tetragonal CeFeCoGe2 [I-4m2, tetragonal], +1% biaxial strain in the (001) plane by DFT-PBEsol → lattice parameter a 4.038 Å, cell length c 9.808 Å, ρ_calc 8.311 g/cm^3, mean distance to the closest neighbouring atom 2.489 Å, minimum first-shell distance around Ce 3.134 Å, d_max from Ce to its first coordination shell 3.176 Å
low quartz (SiO2), +1.2% biaxial strain in the (0001) plane by non-SCC DFTB (tight binding) → volume per atom 12.6 A^3/atom; vs expt.: unstrained SiO2 (P3121): volume = 12.58 Å³/atom (diffraction)
InGaSe2 [P-6m2] by DFT-PBEsol → theoretical band-gap energy 0.40 eV
rhombohedral Sn2Si2CGe3 [R3m, rhombohedral] by PET-MAD-S 1.6 (machine-learned potential) (remark: without LO-TO splitting) → ω_max(Γ) 735 1/cm
A15 Mo3Ga, +2% biaxial strain in the (001) plane by PW91 → theoretical band-gap energy 0.00 eV; vs expt.: unstrained Mo3Ga (Pm-3n): band gap = 0 eV (a metal, no gap)
hexagonal ordered ZnS0.5Se0.5 [P63mc, hexagonal], +3% biaxial strain in the (0001) plane by Stillinger-Weber (force field) (remark: without LO-TO splitting) → ω_max(Γ) 430 1/cm
orthorhombic ordered PbZr0.5Ti0.5O3 [Pmm2, orthorhombic], +1.5% biaxial strain in the (001) plane by DFT-PBEsol (remark: doubtful: the cells may differ in a second way, such as a distortion that only some of them made, so their differences needn't come from the stated change) → harmonic mean of the directional hole effective masses 0.541 m0, strain energy 0.322 meV/atom
hexagonal Mn2OTe [P-6m2, hexagonal] by DFT-HSE06 → net spin moment 0.00 μB/atom
tetragonal Ca4NSbBr2 [I-4m2, tetragonal], at 4 GPa by optB86b-vdW (remark: doubtful) → harmonic mean of the directional hole effective masses 0.824 m0
orthorhombic NaIO2F2 [Cmcm, orthorhombic], +2.4% biaxial strain in the (010) plane, other dimensions held by DFT-PBEsol → mean distance to the closest neighbouring atom 1.973 Å, minimum first-shell distance around Na 2.342 Å, d_max from Na to its first coordination shell 2.425 Å
monoclinic HfNbTi2O8 [Cm, monoclinic], -0.75% biaxial strain in the (001) plane by DFT-PBEsol (remark: doubtful) → average DOS within approximately ±0.4 eV of the Fermi level 0.341 states/eV per atom
tetragonal HgBa2CuO4 [P4/mmm, tetragonal], +0.5% uniaxial strain along [100] by DFT-PBEsol → volume per atom 17.9 A^3/atom
monoclinic Li2IrO3 [C2/m, monoclinic], +2% uniaxial strain along [001] by HSE06@PBE → net spin moment 0.17 μB/atom
CoAl2 [P-3m1] by MEAM (force field) (remark: doubtful: it relaxed to a cell whose proportions differ from the given one's by over 8%; without LO-TO splitting) → ω_max(Γ) 375 1/cm
half-Heusler YNiBi [F-43m, cubic], -3% biaxial strain in the (001) plane by revPBE → lowest zone-centre optic mode frequency (negative when imaginary) 142.3 1/cm
monoclinic Co2TiAl4 [Cm, monoclinic] by DFT-PBEsol → volume per atom 13.3 A^3/atom